According to DFT (PBE), alpha-Sr3P2O8 (R-3m) (+0.8% biaxial strain in the (0001) plane) has a hole eff. mass (directional harmonic avg.) of 2.071 m₀, a total energy per atom referenced to zero strain of 0.848 meV per atom and an average in-plane normal stress (+ tensile, − compressive) of 1.530 GPa.

At the PBEsol+D3(BJ) level, rhombohedral BaSrO<sub>2</sub> (#166) (under biaxial strain of -3% in the (0001) plane) shows a hole eff. mass (directional harmonic avg.) of 1.287 m₀, a total energy per atom referenced to zero strain of 16.43 meV per atom and an average in-plane normal stress (+ tensile, − compressive) of -4.980 GPa.

At the WC level, Be (P63/mmc) shows an atomic volume of 8 Å3/atom. In the lab, it shows a volume of 8.11 Å³/atom (diffraction).

According to rev-vdW-DF2, hexagonal SnMoS<sub>4</sub> (#187) has an atomic volume of 20 Å3/atom.

According to DFT (PBE), tetragonal GeBiGaSe<sub>4</sub> (#119) (under an applied pressure of 3 GPa) has a DOS(E<sub>F</sub>) of 0.305 states/eV per atom.

According to DFT (PBE), HfTiN2 (P-6m2) has a ΔE<sub>f</sub> of -1.6 eV/atom.

At the DFT (PBEsol) level, hexagonal Ru<sub>2</sub>IrNi (#187) shows a bulk resistivity × MFP, c direction of 6.394 10⁻¹⁶ Ω m².

According to DFT (PBEsol), orthorhombic BaCaHf<sub>2</sub>O<sub>6</sub> (#25) has a cell length a of 4.098 Å, a b-axis lattice constant of 5.801 Å, a c of 5.870 Å, a ρ of 7.501 g/cm^3 and a mean nearest-neighbour (NN) spacing of 2.147 Å.

According to PET-MAD-S 1.6 (machine-learned potential), tetragonal CaIn<sub>2</sub>Si<sub>2</sub> (#99) (+2% (001) biaxial strain, out-of-plane dimension fixed) has a total energy per atom referenced to zero strain of 6.649 meV per atom and an average in-plane normal stress (+ tensile, − compressive) of 1.801 GPa.

According to PET-MAD-S 1.6 (machine-learned potential), trigonal AlBN<sub>2</sub> (#156) (under uniaxial strain of -3% in the [11-20] direction, other dimensions fixed) has a total energy per atom referenced to zero strain of 11.36 meV per atom and a σ<sub>uniaxial</sub> (tensile > 0) of -15.35 GPa.

According to DFT-LDA, orthorhombic dilithium cuprate (#71) (remark: doubtful) has a magnetic moment per atom of 0.2 Bohr magnetons per atom. As measured, Li2CuO2 (Immm) has a saturation moment per atom of 0.198 μB (single crystal, in a saturating field, 1.45 K, pulsed-field magnetization to 60 T).

According to PBE+D3, a two-dimensional structure of tin(II) oxide (+1.6% equibiaxial in-plane strain) (remark: without LO-TO splitting) has a maximum zone-center phonon frequency (no LO-TO splitting) of 548 cm^-1.

According to EAM (force field), rhombohedral PtNi<sub>4</sub> (#166) (under biaxial strain of -1% in the (0001) plane) has a total energy per atom referenced to zero strain of 2.573 meV per atom and an average in-plane normal stress (+ tensile, − compressive) of -3.635 GPa.

At the PET-OMat-S (machine-learned potential) level, CoPd3Si4 (Pm) shows a min. optical phonon freq. at Γ (imag. as negative) of 97.79 cm^-1.

According to PET-MAD-S 1.6+D3(BJ) (machine-learned potential), zinc-blende gallium(III) antimonide has an atomic volume of 28 Å3/atom.

At the MACE-MPA-0 (machine-learned potential) level, trigonal Ta<sub>2</sub>Si<sub>3</sub>C<sub>5</sub> (#156) (ε_[0001] = +1.5%, uniaxial) shows a total energy per atom referenced to zero strain of 2.428 meV per atom and a σ<sub>uniaxial</sub> (tensile > 0) of 4.394 GPa.